First-principles data

[PET-OMAD-S (machine-learned potential)] Ti2CsCP (P4mm): volume per atom = 24 Å3/atom
[DFT-LDA] molybdenum vanadium carbide MoVC2 (P-3m1): volume per atom = 10 Å3/atom
[EAM (force field)] Co-Ni-Al compound CoNi7Al8 (Pmmm), biaxial ε_∥ = -1%, (001) plane: volume per atom = 11 Å3/atom
[DFT (PBEsol)] Ti-Co compound TiCo (Pm-3m), biaxial ε_∥ = -0.75%, (001) plane: volume per atom = 13 Å3/atom
[SevenNet-0 (machine-learned potential)] gallium aluminum tin oxide Ga2Al2SnO8 (C2/m), biaxial ε_∥ = +1%, (001) plane: volume per atom = 11 Å3/atom
[PBE+D3] AlBNP (P-6m2): volume per atom = 15 Å3/atom
[DFT-LDA] SiSe2 (Pa-3): volume per atom = 19 Å3/atom [lab value: SiSe2 (Ibam): volume = 28.25 Å³/atom (diffraction)]
[SevenNet-l3i5 (machine-learned potential)] RuCoNiSi6 (P3m1), +2% uniaxial strain along [1-100]: volume per atom = 14 Å3/atom